Simulation summary

Crystal  Space group  Theory  Volume [Å³ per atom]  expt.
Al8Ni2Co4RhPt  #139  DFT (PBE)  12.4  -
InAlCO  #156  SevenNet-0 (machine-learned potential)  14.7  -
TiZrO4  #119  CHGNet 0.3.0 (machine-learned potential)  13.3  -
bct In  -  DFT (PBE)  27.7  volume 25.49 Å³/atom (diffraction)
In2GaAl2AsSb4  C2  r2SCAN meta-GGA  30.1  -
Hg2SSe  #186  Stillinger-Weber (force field)  26.6  -
beta-SnF2  P212121  DFT (PBEsol)  17.5  volume 18.11 Å³/atom (diffraction)
ZrP2  #62  DFT (PBEsol)  16.2  volume 16.69 Å³/atom (diffraction)
Ti2EuBaO6  #121  DFT-LDA  11.7  -
HfTiSi2  Pmn21  DFT (PBEsol)  15.6  -
Ti5Ta3Si8  #25  PET-OMat-S (machine-learned potential)  15.3  -
Cd3Se2Te  Cmc21  DFT (PBEsol)  30.1  -